We ran PBE on TiSiO$_{4}$ in Cmmm (+3% uniaxial strain parallel to [001]) and found that its calculated smallest valence-to-conduction band gap at the same k-point is 1.026 eV.

We ran r2SCAN on GaAlN2 in P3m1 (+2% uniaxial strain along [0001]) and found that its average volume per atom is 11.1 A^3/atom.

When MoTe2 in Pnnm is calculated with WC (remark: doubtful), the mean density of states in a window of roughly ±0.2 eV centred on E$_{F}$ is 0.289 states/eV per atom.

We ran PBEsol on rutile TiO2 in P42/mnm and found that its ⟨ε$_{∞}$⟩ is 7.950 and its direction-averaged n(0) is 2.820. When TiO2 (P42/mnm) is measured, the electronic permittivity is 7.37 (rutile, weighted mean over directions) and the refractive index is 2.7 (rutile, pigment).

When NaCdP in P63mc is calculated with PET-OMAD-S+D3(BJ) (machine-learned potential) (remark: without LO-TO splitting), the highest phonon wavenumber at q = 0 (without LO–TO splitting) is 287 cm-1.

We ran AM05 on PbSiGe$_{2}$ in Pmm2 and found that its calculated electronic band gap is 0.00 eV.

We ran PBEsol on Ta5HfC3Si3 in Cm and found that its mean density of states in a window of roughly ±0.4 eV centred on E$_{F}$ is 0.400 states/eV per atom.

When Ag$_{2}$InN$_{2}$I in I$\bar{4}$m2 (+1.5% equibiaxial strain in (001), other strain components zero) is calculated with PBE, the mean density of states in a window of roughly ±0.2 eV centred on E$_{F}$ is 0.343 states/eV per atom.

We ran PBE on SiC in Pm and found that its a is 4.808 Å, its unit cell dimension b is 2.699 Å, its c is 6.908 Å, its density is 3.153 g cm⁻³, its average nearest-neighbor distance is 1.751 Å and its conventional-cell β is 109.5 °. In the lab, SiC (6H, P63mc) shows a density of 3210 kg/m³ (300 K).

We ran PBEsol on L11 NiCu in R$\bar{3}$m (+2% equibiaxial strain in (0001), other strain components zero) (remark: doubtful) and found that its total magnetic moment per atom is 0.06 Bohr magnetons per atom.

When ordered Sn$_{0.2}$Si$_{0.8}$C in R3m (+1.5% uniaxial strain parallel to [11$\bar{2}$0]) is calculated with LDA, the average volume per atom is 11.2 A^3/atom.

When HfZr in Pm-3m is calculated with PET-OMat-S (machine-learned potential), the formation enthalpy is 0.15 eV per atom.

We ran PBE+U on Gd$_{2}$AuSi$_{3}$ in Fmmm and found that its formation enthalpy is -0.76 eV per atom.

We ran SevenNet-l3i5 (machine-learned potential) on ordered Al$_{0.5}$Ga$_{0.5}$Sb in P4/mmm and found that its elastic stiffness c44 is 13.00 GPa, its isotropic Poisson ratio (VRH) is 0.348, its isotropic aggregate V$_{P}$ is 3.865 km/s, its v$_{t}$ (polycrystal) is 1.865 km/s and its Debye temperature from elastic wave velocities is 216.8 K.

When BiRuO3 in R3c (+1% biaxial strain in the (0001) plane) is calculated with PBEsol, the a is 5.792 Å, the c is 12.28 Å, the density is 9.996 g cm⁻³, the average nearest-neighbor distance is 2.109 Å, the shortest bond length from Bi to its first coordination sphere is 2.373 Å and the d$_{max}$ from Bi to its first coordination shell is 2.445 Å.

We ran PBE on a 2D form of PbSe (strained +4.8% along both in-plane axes) and found that its ionization potential (IP) is 4.84 eV.

When PdTe$_{2}$ in P$\bar{3}$m1 is calculated with r²SCAN+rVV10 (remark: doubtful), the ⟨v$_{F}$⟩ is 6.377 10⁵ m/s.

When wurtzite AlSb is calculated with PET-OMat-S (machine-learned potential), the compression modulus is 47 GPa. As measured, AlSb (F-43m) has a bulk modulus of 58.2 GPa.

When rock-salt TiN in Fm-3m (+1% uniaxial strain along [110], other dimensions held) is calculated with PET-OMAD-S (machine-learned potential), the elastic strain energy is 1.406 meV atom⁻¹ and the uniaxial normal stress (compression negative) is 4.840 GPa.

We ran PBE on ordered Ge$_{0.25}$Si$_{0.75}$O$_{2}$ in C2 (in the unit cell of SnSi$_{3}$O$_{8}$) and found that its calculated electronic band gap is 4.93 eV.

When CoNiO$_{2}$ in R$\bar{3}$m ((11$\bar{2}$0) biaxial strain, ε = +2.4%) is calculated with SevenNet-l3i5 (machine-learned potential) (remark: doubtful: it relaxed to a cell whose proportions differ from the given one's by over 8%), the elastic strain energy is 7.640 meV atom⁻¹ and the direction-averaged in-plane stress σ$_{ip}$ (positive for tension) is 5.112 GPa.

We ran PBE on AgAuSn$_{8}$ in C222 and found that its mean density of states in a window of roughly ±0.2 eV centred on E$_{F}$ is 0.473 states/eV per atom.

We ran r2SCAN on VO$_{2}$ in I4$_{1}$/amd (remark: doubtful: it includes the strain energy of another functional's geometry) and found that its formation enthalpy is -2.61 eV per atom. In experiments on VO2 (P21/c), the formation enthalpy is -717.6 kJ/mol (298.15 K).

We ran GW (G₀W₀@PBE) on ordered In$_{0.75}$Al$_{0.25}$P in Cm and found that its calculated electronic band gap is 1.73 eV. Experiment gives In0.75Al0.25P (alloy, P63mc) a band gap of 2.05 eV (nanostructure, 300 K, cathodoluminescence).

When MnTe in P63/mmc (+1% biaxial strain in the (11-20) plane) is calculated with PBE+rVV10L, the total magnetic moment per atom is 0.00 Bohr magnetons per atom.

When ZrNiSn in P$\bar{6}$2m (in the unit cell of ZrNiAl) is calculated with PBE, the calculated electronic band gap is 0.00 eV. In experiments on unstrained ZrNiSn (F-43m), the band gap is 0.46 eV (activation of high-temperature resistivity).

We ran RPBE on CdCoO$_{2}$ in P4/mmm (remark: not the ground state) and found that its mean density of states in a window of roughly ±0.2 eV centred on E$_{F}$ is 0.907 states/eV per atom, its ⟨v$_{F}$⟩ is 1.171 10⁵ m/s, its spin polarisation of the electronic states near the Fermi level is -97.96 % and its maximum local spin moment is 2.549 Bohr magnetons.

When LiMn$_{2}$S$_{4}$ in Fd$\bar{3}$m (-2.25% uniaxial strain parallel to [110]) is calculated with SevenNet-0 (machine-learned potential), the elastic strain energy is 1.362 meV atom⁻¹ and the uniaxial normal stress (compression negative) is -1.131 GPa.

When Ag$_{2}$Sb in P4/nmm is calculated with r²SCAN+rVV10, the mean density of states in a window of roughly ±0.2 eV centred on E$_{F}$ is 0.340 states/eV per atom.

We ran PBEsol on Heusler MnNi$_{2}$Si and found that its density is 7.497 g cm⁻³, its average nearest-neighbor distance is 2.434 Å, its a is 5.621 Å and its average distance from the Mn site to its 8 nearest neighbors is 2.434 Å.

When Cs$_{2}$Pb$_{2}$Cl$_{5}$Br in Cmmm is calculated with HSE06@PBE, the calculated smallest valence-to-conduction band gap at the same k-point is 2.558 eV.

We ran PBE on CuInTe2 in I-42d (remark: doubtful: it includes the strain energy of another functional's geometry) and found that its formation enthalpy is -0.23 eV per atom. Measurements on CuInTe2 (I-42d) find a formation enthalpy of -107.1 kJ/mol, or -0.2775 eV/atom.